First-principles data

Experimentally, CuGaS2 (I-42d) has a volume of 18.75 Å³/atom (diffraction). Within MS0, CuAu-ordered copper gallium sulfide [P-4m2, No. 115] is found to have a volume of 19 Å³/atom.
Within DFT-PBEsol, Sr2Co3O3S2 [Pbam, No. 55] (remark: not the ground state) is found to have a magnetic moment of 0.6 μB/atom.
Within hybrid DFT (HSE06), LiLa2O3H [Immm, No. 71] is found to have a volume of 12 Å³/atom.
Within hybrid DFT (HSE06), AuCu3-type PuAl3 (+1.5% biaxial strain in the (001) plane) (remark: doubtful: the result may have an error that comes from the set-up or the analysis) is found to have a largest spin moment on one atom of 5.069 μB.
Within GW (G0W0@HSE06), Mg3CdS4 [P-43m, No. 215] is found to have an onset of strong absorption (10 per μm) of 5.275 eV, a reflectance at 589 nm of 11.24 %, a refractive index at 589 nm of 2.009, an extinction coefficient at 589 nm of 0.000, a refractive index at 193 nm of 2.669 and an extinction coefficient at 193 nm of 0.759.
Within DFT (r2SCAN), Rb2MgMnF6 [Fm-3m] (spins alternating (001) planes) is found to have a magnetic moment of 0.0 μB/atom.
Within LAK, Ga5AlP2Sb4 [C2, No. 5] is found to have a calculated band gap of 1.2 eV.
Within PBEsol+DMFT, Rh2CoPb [I4/mmm, No. 139] is found to have a largest lasting moment of a d shell in the paramagnet of 1.828 μB and a largest instantaneous moment of a d shell of 1.973 μB.
Within MACE-MPA-0 (machine-learned potential), Rh6PdCu [C2/m, No. 12] is found to have a formation energy of 0.1 eV/atom.
Within PET-OMat-S (machine-learned potential), MgV2O4 [R3m, No. 160] (remark: not the ground state; without LO-TO splitting) is found to have a highest zone-center phonon of 647 cm-1.
Y4Hf3Ti3O18 [Cm, No. 8] was studied in DFT (r2SCAN), where its volume equals 13 Å³/atom.
Hf2NbSnS8 [P2/m, No. 10] (+2% uniaxial strain along [001], other dimensions held) was studied in HSE06+D3(BJ), where its calculated band gap equals 0.0 eV.
Within r²SCAN+D3(BJ), C12H12Cl4AuN2 [P-1, No. 2] (at 0.5 GPa) is found to have a density of states within about 0.4 eV of the Fermi level of 0.117 states/eV per atom.
As measured, SbSeI (Pnma) has a band gap of 1.71 eV. Within GW (G0W0@PBE), SbSeI [P63mc] is found to have a calculated band gap of 1.6 eV.
HfAuB4 [P6/mmm] was studied in WC, where its volume equals 10 Å³/atom.
Within DFT (r2SCAN), Pt2SnSi [P21/m, No. 11] is found to have a density of states within about 0.2 eV of the Fermi level of 0.308 states/eV per atom.